DFT results

monoclinic Nd₂SbTe₃ in P2₁/m, no. 11
functional: r²SCAN+rVV10
density: 7.28 g/cm³
energy above competing phases: -1 meV/atom
states at Fermi level: 0.14 per eV per atom

monoclinic SnO₂ (tin dioxide) in C2/m, no. 12
functional: r²SCAN+rVV10
volume: 12.6 Å³/atom
expt.: SnO2 (P42/mnm): volume = 11.91 Å³/atom (diffraction)

rhombohedral NaDyTi₂O₆ in R3, no. 146
functional: HSE
remark: 4f levels left out
calculated band gap: 4.57 eV

cubic zirconia in Fm3̄m, no. 225
functional: DD-r²SCANH with spin-orbit coupling
excess of the least direct gap over the band gap by DD-r2SCANH: 0.38 eV

orthorhombic RbKPdTe₂ in Cmc2₁, no. 36
functional: GGA-PBE
formation energy: -0.78 eV/atom

KAlMo2O8 in P-3m1
functional: r²SCAN, of the electrons alone, at long wavelengths
refractive index: 1.719
birefringence: 0.038

rhombohedral Cs₂Ta₃ReO₁₂ in R3m, no. 160
functional: r²SCAN
formation energy: -2.70 eV/atom

beta-Pd₂As
functional: r²SCAN
formation energy: -0.36 eV/atom

orthorhombic Cs₂AuCl₄ in Cmmm, no. 65
functional: HSE
calculated least direct gap: 0.98 eV

monoclinic Li₂SnO₃ (lithium stannate) in C2/c, no. 15, temperature: 300
functional: Boltzmann equation in PET-MAD, on a structure that the potential relaxed and DFT didn't
share of the heat-carrying phonons' scattering that is by four-phonon collisions at 300 K by the Boltzmann equation in a learned potential: 18 %
free path beyond which half of the heat is carried at 300 K by the Boltzmann equation in a learned potential: 5.5 nm

trigonal NaPbLaI₃Br₃ in P3, no. 143
functional: r²SCAN with spin-orbit coupling
split-off energy of the valence edge in r2SCAN: 0.426 eV
spin splitting at the valence edge in r2SCAN: 9 meV
Rashba coefficient of the valence edge in r2SCAN: 0.07 eV Å
share of the valence edge's spins on one axis in r2SCAN: 100 %
spin splitting at the conduction edge in r2SCAN: 222 meV

SnO in P21/c
functional: the Wannier-Mott model (on r²SCAN's masses and permittivity)
binding energy of the exciton by the Wannier-Mott model: 0.086 eV
radius of the exciton by the Wannier-Mott model: 12.8 Å

hexagonal WMoSe₂S₂ in P6̄m2, no. 187, start: r²SCAN
functional: G0W0 from r²SCAN
least direct gap by G0W0 from r2SCAN: 1.26 eV
excess of the least direct gap over the band gap by G0W0 from r2SCAN: 0.24 eV
expt.: WMoSe2S2 (alloy, P63/mmc): optical gap = 1.74 eV (nanostructure, UV-Vis absorbance)

rhombohedral KScTe₂ in R3̄m, no. 166
functional: HSE06, on the structure from r²SCAN
electronic permittivity in HSE06: 6.46

Li9Ag3Sb4 in P-43m
functional: r²SCAN
formation energy: -0.56 eV/atom

cubic MgS₂ in Pa3̄, no. 205
functional: PBEsol, Reuss's bound at 300 K
Reuss bulk modulus at 300 K by PBEsol: 62.4 GPa